DFT results

| compound | space group | expt. | theory | shear modulus [GPa] | tensile modulus [GPa] |
|---|---|---|---|---|---|
| CuPdHf | P4/nmm | - | r2SCAN | 59 | 157 |
| Al4Pt4La3 | Immm | - | r2SCAN | 37 | 100 |
| Sn2CuZr | P4/nmm | - | r2SCAN | 48 | 123 |
| In8Ag8OTe15 | C2 | - | r2SCAN | 13 | 36 |
| V7RuAg8F48 | R-3 | - | r2SCAN | 8 | 20 |
| YOs2Si2 | I4/mmm | - | r2SCAN | 93 | 236 |
| Er2Zr3Sn4 | P21/c | - | r2SCAN | 54 | 136 |
| chalcopyrite GaCuTe2 | - | Young's modulus = 60.4 GPa (chalcopyrite, ultrasound) | r²SCAN+rVV10 | 28 | 73 |
| Zr5GeSb3 | P63/mcm | - | r2SCAN | 71 | 177 |
| Pd2Y5 | C2/c | - | r2SCAN | 13 | 36 |
| cubic MgO2 | - | - | r2SCAN | 94 | 230 |
| Ni4CuLa5Sr5O20 | P1 | - | r²SCAN+U | 79 | 201 |
| OsZrSi | P-62m | - | r2SCAN | 119 | 304 |
| In3Hf2Mg3 | Pmmm | - | r2SCAN | 52 | 128 |
| Ga2Co3Zr | P-3m1 | - | r2SCAN | 81 | 206 |
| AlGa3Sb4 | P-43m | - | r²SCAN+rVV10 | 34 | 85 |
| Co4Mg9Y11 | Cmmm | - | r2SCAN | 28 | 71 |
| CaSb2H2F14 | P21/c | - | r2SCAN | 11 | 27 |
| tetragonal Mo5Si3 | I4/mcm | shear modulus = 126 GPa (single crystal, average of single-crystal elastic constants), Young's modulus = 323 GPa | r2SCAN | 131 | 336 |
| MoSI | F-43m | - | r2SCAN | 34 | 83 |
| Ta3Te4S2 | C2/m | - | r²SCAN+D4 | 22 | 54 |
| ThSi | Pnma | - | r2SCAN | 38 | 101 |
| GaLa3 | Pm-3m | - | PBEsol | 21 | 54 |
| TlNb6Te8 | P-3 | - | r²SCAN+rVV10 | 46 | 114 |
| Ni2Sc3 | P4/mbm | - | r2SCAN | 16 | 45 |
| NiScB2 | Pnma | - | r2SCAN | 119 | 293 |
| Co2CaSi2 | I4/mmm | - | r²SCAN+rVV10 | 93 | 223 |
| Pd2RaP4 | I4/mmm | - | r2SCAN | 29 | 78 |
| HfMg2Sc2 | R-3m | - | r2SCAN | 20 | 54 |
| natisite-type TiNa2GeO5 | - | - | r2SCAN | 48 | 124 |
| SnLi2N2 | P-3m1 | - | r2SCAN | 98 | 234 |
| CdAgLaAs2 | P3m1 | - | r²SCAN+rVV10 | 30 | 80 |